Computed values

| compound | symmetry | case | theory | remark | result | experiment |
|---|---|---|---|---|---|---|
| InGa4NAs4 | R3m | - | GGA-PBEsol | without LO-TO splitting | highest zone-center phonon 562 cm⁻¹ | - |
| Cu1 Ir2 Zr1 | P4/mmm | neutral vacancy on the Zr sublattice, 32-atom cell, μi = μi(pure element) | HSE | doubtful: it includes the strain energy of another functional's geometry | formation energy 6.11 eV | - |
| Pt1 Se6 Sn2 | C2/m | - | r²SCAN | doubtful: it includes the strain energy of another functional's geometry | formation energy -0.45 eV per atom | - |
| 6H-Ba3CaRu2O9 | - | - | GAM | not the ground state | largest spin moment on one atom 1.300 μB | - |
| ZnV2O4 | Fd-3m | - | HSEsol | not the ground state | density of states within about 0.4 eV of the Fermi level 0.019 states/eV per atom; largest spin moment on one atom 1.643 μB | ordered moment = 0.65 μB (for V, in the slightly tetragonal phase below 51 K, at 1.8 K, by neutron diffraction, on a powder) |
| NbGa | I41/amd | (001) surface, 19.7 Å film | GGA-PBEsol | - | work function 4.06 eV | - |
| HfTiV2N4 | R3m | (11-20) surface, 4.5 Å film | HSE | - | density of states within about 0.2 eV of the Fermi level 0.340 states/eV per atom | - |
| Bi1 H1 O6 Se2 | - | neutral vacancy on the Se sublattice (site 1 of 2) in a sheet, simulation box of 30 atoms | GGA-PBEsol | doubtful | calculated widest gap near the Fermi level 2.218 eV | - |
| Co1 Gd1 Si3 | I4mm | - | PBEsol+DMFT | - | largest lasting moment of a d shell in the paramagnet 0.000 μB; largest instantaneous moment of a d shell 1.310 μB; mass enhancement of the quasiparticles 1.074 | - |
| Co2Ni8Zn | C2/m | - | r²SCAN | - | bulk modulus 208 GPa | - |
| (100) ordered In0.4Al0.6P0.4As0.6 surface | C2 | 13.6 Å thick film | TM | - | calculated smallest direct gap 1.355 eV | - |
| lithium niobite (LiNbO2) | - | substitutional Co impurity at the Li site, 1 out of 8 | r2SCAN+rVV10 | - | calculated widest gap near the Fermi level 0.980 eV; calculated gap between filled and empty levels 0.980 eV | - |